| formula | symmetry | case | method | cell volume per atom [Å³/atom] | observed |
|---|---|---|---|---|---|
| Sn2PbBi2 | #139 | - | PBEsol | 31 | - |
| Au2GeSe3 | #36 | -1.5% biaxial strain parallel to (100) | rev-vdW-DF2 | 25 | - |
| Nb3Mo2Ru5 | #123 | - | r2SCAN+D3(BJ) | 15 | - |
| Y2Mn2Ga2C | #12 | - | PBEsol | 16 | - |
| Sc4PAsBi2 | #10 | P2/m ordering, 46% unlike pairs | PET-MAD-S 1.6 (machine-learned potential) | 23 | - |
| ruthenium tetroxide | #15 | at 3 gigapascals | PET-MAD-S 1.6+D3(BJ) (machine-learned potential) | 13 | - |
| C16H6Cl2N4 | #14 | - | HSE06+D3(BJ) | 11 | volume = 11.69 Å³/atom (296 K, diffraction) |
| K2SnI6 | #128 | - | r2SCAN | 42 | - |